Simulation summary

[PET-OMAD-S (machine-learned potential)] iron monoboride (P-6m2), +0.75% biaxial strain parallel to (11-20): average volume per atom = 8.0 Å³/atom [experiment: unstrained FeB (Pnma): volume = 8.23 Å³/atom (300 K, diffraction)]
[DFT-LDA] YLaRbKS4 (P2/m): average volume per atom = 26.5 Å³/atom
[PET-OMAD-S (machine-learned potential)] ordered Mg0.5Zn0.5O (Cmmm), -0.75% biaxial strain parallel to (001): average volume per atom = 12.3 Å³/atom
[DFT (PBEsol)] Ta5C2Ge2Sn (R3m): average volume per atom = 17.4 Å³/atom
[HSE06 hybrid DFT] InCu3S2 (C2/m): average volume per atom = 18.3 Å³/atom
[HSE06 hybrid DFT] Sc2Ba2O5 (P4/mmm): average volume per atom = 15.6 Å³/atom
[r2SCAN+rVV10] B4P3N (Imm2), +1% biaxial strain in the (010) plane: average volume per atom = 15.0 Å³/atom
[DFT (PBEsol)] KCsO2Cl (Cm): average volume per atom = 26.5 Å³/atom